According to SevenNet-l3i5+D3(BJ) (machine-learned potential), an atomically thin sheet of Sn$_{3}$S$_{4}$Se$_{2}$ [C2/m, monoclinic] (1-layer) has a cleavage energy E$_{cl}$ of 0.33 J/m².
According to HSE06 hybrid DFT, Al$_{2}$Zr$_{2}$TeSe [P4mm, tetragonal] has a density of electronic states g(E) within roughly 0.4 eV on either side of the Fermi level of 0.518 states/eV per atom.
According to DFT-LDA, SrRhGa(101) surface [P4/nmm, tetragonal] (7.5 Å thick film) (remark: doubtful: it includes the strain energy of another functional's geometry) has an E$_{surf}$ of 1.16 J/m².
According to r2SCAN meta-GGA, the (100) surface of AgCd2GaO4 [I-42m] (7.7 Å film) has a mean nearest-neighbor separation of 1.949 Å, a z$_{max}$ − z$_{min}$ of the slab's atomic positions of 7.348 Å and a smallest interatomic separation of 1.793 Å.
According to MS-B86bl, Ge at the Al position in Sc$_{2}$AlSi$_{2}$ [P4/mbm, tetragonal] (on 1 of 6 sublattice sites) has a density of electronic states g(E) within roughly 0.4 eV on either side of the Fermi level of 0.406 states/eV per atom.
According to PET-OMat-S (machine-learned potential), Nb$_{5}$AlSn$_{2}$(101) surface [I4/mcm, tetragonal] (11.6 Å thick film) has an E$_{surf}$ of 1.70 J/m².
According to r²SCAN+D3(BJ), the (110) surface of Rb2NaRuF6 [Fm-3m] (6.0 Å film) has an E$_{vac}$ − E$_{CBM}$ of 3.27 eV.
At the rMGGAC level, Si substituting for Se in 1T-PtSe2 [P-3m1] (1 in 18) shows a density of electronic states g(E) within roughly 0.4 eV on either side of the Fermi level of 0.110 states/eV per atom.
According to r2SCAN meta-GGA, Rh$_{3}$NiAl$_{4}$ [P4/mmm, tetragonal] has a density of electronic states g(E) within roughly 0.4 eV on either side of the Fermi level of 0.346 states/eV per atom.
At the r²SCAN+rVV10 level, a neutral C self-interstitial in CsRbPtC$_{2}$ [P3m1, trigonal] (30-atom cell, chemical potentials of the pure elements) (remark: doubtful) shows an E$_{f}$ of 2.84 eV.
At the r²SCAN+rVV10 level, Se at the O position (1-fold site) in α-vanadium pentoxide (on 1 of 20 sublattice sites) shows a substitutional energy of 3.43 eV.
According to r2SCAN meta-GGA, a neutral Ga monovacancy in famatinite-type In$_{3}$GaAs$_{4}$ (supercell of 32 atoms) has a theoretical maximum gap around the Fermi energy of 0.261 eV and a theoretical HOMO-LUMO energy gap ΔE$_{HL}$ of 0.000 eV. When undoped In0.75Ga0.25As (alloy, F-43m) is measured, the band gap is 0.57 eV (12 K, band-to-band photoluminescence peak).